Calculated properties

Li4OBr2 (I4/mmm) | DD-RSH-CAM | calculated electronic band gap 7.76 eV
KAgGa$_{2}$S$_{4}$ (I-42m) | WC | calculated electronic band gap 0.91 eV
GaIn$_{4}$N$_{5}$ (I4/m) | LDA | calculated electronic band gap 0.23 eV; vs observed: Ga0.2In0.8N (alloy, P63mc): band gap 0.98 eV (film, 10 K, photoluminescence)
Ba$_{2}$RuInO$_{6}$ (Fm-3m) | HSE06 (remark: not the ground state) | calculated electronic band gap 2.41 eV
SrSb$_{2}$SnO$_{6}$ (R3), P = 4 GPa | PBEsol | calculated electronic band gap 2.49 eV
Ca$_{4}$GeTe$_{5}$ (I4) | HISS+SOC | calculated electronic band gap 2.52 eV
Pb3CdSe4 (C2/m), -2.25% biaxial strain in the (010) plane, other dimensions held | HSE06 (remark: doubtful: the k-points may have missed a band edge, or a crossing of bands) | calculated electronic band gap 1.16 eV
HgPb$_{2}$I$_{2}$Cl$_{2}$ (Cm) | HISS | calculated electronic band gap 2.57 eV